Q: What does DFT (r2SCAN) give for orthorhombic Gd2Ni2In in Cmmm, no. 65?
A: The volume is 21 Å³/atom.

Q: What does rev-vdW-DF2 give for monoclinic Ge3AsP2 in C2/m, no. 12?
A: The volume is 22 Å³/atom.

Task: estimate the r²SCAN+rVV10 result for orthorhombic BiP5 in Cmc2_1, no. 36.
Answer: volume 23 Å³/atom

Q: What does HSE06+D3 give for monoclinic BiScO4 in P2/c, no. 13?
A: The volume is 12 Å³/atom.

Q: What does DFT (r2SCAN) give for orthorhombic TlMgBr3 in Cmcm, no. 63?
A: The volume is 29 Å³/atom.

Task: estimate the DFT (r2SCAN) result for tetragonal K2HgO2 in I4/mmm, no. 139.
Answer: volume 21 Å³/atom
In experiments on it, the volume is 21.42 Å³/atom (diffraction).

Task: estimate the DFT (r2SCAN) result for Ag3TeS in P-1.
Answer: volume 23 Å³/atom

Q: What does DFT (r2SCAN) give for tetragonal RbNaPrNbO5 in P4/nmm, no. 129?
A: The volume is 16 Å³/atom.

Q: What does DFT (r2SCAN) give for rhombohedral Sc2CdO in R-3m, no. 166?
A: The volume is 17 Å³/atom.

Q: What does r²SCAN+rVV10 give for tetragonal Ba2SrTi2O7 in I4mm, no. 107?
A: The volume is 14 Å³/atom.

Q: What does DFT (r2SCAN) give for orthorhombic Ti6Re5Ir in Immm, no. 71?
A: The volume is 15 Å³/atom.

Q: What does hybrid DFT (HSE06) give for monoclinic NaV4O8 in Cm, no. 8?
A: The volume is 11 Å³/atom.

Q: What does DFT (r2SCAN) give for orthorhombic Li4La3Au4 in Immm, no. 71?
A: The volume is 22 Å³/atom.

Q: What does DFT (r2SCAN) give for Sc4Co3Cu in P4/mmm?
A: The volume is 16 Å³/atom.

Task: estimate the DFT (r2SCAN) result for Pr4Mg5Ge6 in Cmc21.
Answer: volume 24 Å³/atom

Task: estimate the DFT (r2SCAN) result for Nb16Be24Si8Br in P1 (no spin).
Answer: volume 12 Å³/atom

Task: estimate the r²SCAN+U result for triclinic Mg7FeSi4O16 in P-1, no. 2.
Answer: volume 10 Å³/atom

Q: What does DFT (r2SCAN) give for orthorhombic BaPd2Sn in Pnma, no. 62?
A: The volume is 24 Å³/atom.

Task: estimate the r²SCAN+D4 result for monoclinic ZrMo2O8 (zirconium(IV) molybdate) in C2/m, no. 12.
Answer: volume 16 Å³/atom
Experiment gives ZrMo2O8 (C2/c) a volume of 13.00 Å³/atom (diffraction).

Q: What does hybrid DFT (HSE06) give for orthorhombic Sc2SeS2 in Immm, no. 71?
A: The volume is 23 Å³/atom.

Task: estimate the DFT (r2SCAN) result for GdRhIn5 in P4/mmm.
Answer: volume 23 Å³/atom

Q: What does DFT (r2SCAN) give for orthorhombic Lu2TiO5 in Ama2, no. 40?
A: The volume is 14 Å³/atom.

Q: What does HSEsol give for monoclinic Mg7Cd8SnSe8S8 in Cm, no. 8?
A: The volume is 26 Å³/atom.

Q: What does DFT (r2SCAN) give for monoclinic Mg2Al7 in C2/m, no. 12?
A: The volume is 17 Å³/atom.